Simulation summary

Ca<sub>2</sub>RhO<sub>4</sub> in Pbam
functional: DFT-r2SCAN
magnetisation: 0.14 T
spin polarisation at Fermi level: -100 %

KMgCrBr<sub>6</sub> in P-31c
functional: r²SCAN+U+rVV10
magnetisation: 0.13 T

Y<sub>2</sub>ScSn<sub>2</sub> in P4/mbm
functional: DFT-r2SCAN
magnetisation: 0.030 T
spin polarisation at Fermi level: -9 %

K2SrMnF6 in P21/c
functional: r²SCAN+U
magnetisation: 0.35 T

Sr<sub>12</sub>InGa<sub>6</sub> in Im-3
functional: DFT-r2SCAN
magnetisation: 0.059 T
spin polarisation at Fermi level: 47 %

LiReF<sub>6</sub> in R-3
functional: DFT-r2SCAN
magnetisation: 0.23 T

LaYGe<sub>2</sub> in Pmc2<sub>1</sub>
functional: DFT-r2SCAN
magnetisation: 0.030 T
spin polarisation at Fermi level: -3 %

Ca5GaAl2 in I4/mcm
functional: DFT-r2SCAN
magnetisation: 0.007 T
spin polarisation at Fermi level: 8 %

Fe<sub>3</sub>Ni<sub>7</sub> in C2/m
functional: DFT-r2SCAN
magnetisation: 1.51 T
spin polarisation at Fermi level: -53 %
experiment: Fe0.3Ni0.7 (alloy, Fm-3m): saturation moment per atom = 1.26 μB (magnetisation)

Fe2Ni in Cmcm
functional: DFT-r2SCAN
magnetisation: 2.20 T
spin polarisation at Fermi level: -34 %

CoNi<sub>5</sub>Rh<sub>2</sub> in I4/mmm
functional: DFT-r2SCAN
magnetisation: 0.97 T
spin polarisation at Fermi level: -64 %

Ba<sub>4</sub>CuZn in P4/mmm
functional: r²SCAN+rVV10
magnetisation: 0.034 T
spin polarisation at Fermi level: 4 %

HfNi<sub>15</sub>Sb<sub>4</sub> in P4/mmm
functional: DFT-r2SCAN
magnetisation: 0.044 T
spin polarisation at Fermi level: 16 %

Bi<sub>2</sub>Rh<sub>2</sub>O<sub>7</sub> pyrochlore
functional: DFT-r2SCAN
magnetisation: 0.031 T
spin polarisation at Fermi level: -9 %

Mg<sub>2</sub>Co<sub>3</sub>MnS<sub>8</sub> in R-3m
functional: DFT-r2SCAN
magnetisation: 0.19 T
spin polarisation at Fermi level: 69 %

CsAgNiF<sub>5</sub> in Imma
functional: r²SCAN+U
magnetisation: 0.087 T

KTP-type KCr(PO<sub>4</sub>)F
functional: r²SCAN+U
magnetisation: 0.33 T

Mn<sub>4</sub>Co<sub>3</sub>Ni in P4/mmm
functional: DFT-r2SCAN
magnetisation: 2.13 T
spin polarisation at Fermi level: 87 %

Sr<sub>2</sub>Ni<sub>15</sub>Cu<sub>2</sub> in R-3m
functional: DFT-r2SCAN
magnetisation: 0.40 T
spin polarisation at Fermi level: -70 %

EuPdCd in Pnma
functional: DFT-r2SCAN
magnetisation: 1.18 T
spin polarisation at Fermi level: 38 %

Hf3Mn2Co7 in R-3m
functional: DFT-r2SCAN
magnetisation: 1.03 T
spin polarisation at Fermi level: -48 %

YbC2 in I4/mmm
functional: DFT-r2SCAN
magnetisation: 0.068 T
spin polarisation at Fermi level: -88 %

CaLa2Co9 in R-3m
functional: DFT-r2SCAN
magnetisation: 0.78 T
spin polarisation at Fermi level: -46 %

V<sub>2</sub>CoPt<sub>8</sub> in C2/m
functional: DFT-r2SCAN
magnetisation: 0.029 T
spin polarisation at Fermi level: -29 %

Pd<sub>3</sub>Pt<sub>4</sub>Al in I4/mmm
functional: DFT-r2SCAN
magnetisation: 0.054 T
spin polarisation at Fermi level: 7 %

Ca<sub>8</sub>Ga<sub>2</sub>Al in Immm
functional: DFT-r2SCAN
magnetisation: 0.019 T
spin polarisation at Fermi level: 36 %

ordered Ba<sub>2</sub>Mg<sub>0.5</sub>Zn<sub>0.5</sub> in P4/mmm
functional: DFT-r2SCAN
magnetisation: 0.001 T
spin polarisation at Fermi level: 12 %

EuAcPd<sub>4</sub> in F-43m
functional: DFT-r2SCAN
magnetisation: 0.69 T
spin polarisation at Fermi level: -6 %

Hf2ZrFe9 in R-3m
functional: DFT-r2SCAN
magnetisation: 1.25 T
spin polarisation at Fermi level: -13 %

CrCo in Cm
functional: DFT-r2SCAN
magnetisation: 1.19 T
spin polarisation at Fermi level: -16 %

Ti<sub>3</sub>Ta<sub>3</sub>B<sub>4</sub> in Amm2
functional: DFT-r2SCAN
magnetisation: 0.042 T
spin polarisation at Fermi level: -10 %

MgPuCl<sub>6</sub> in C2/m
functional: r²SCAN+rVV10
magnetisation: 0.22 T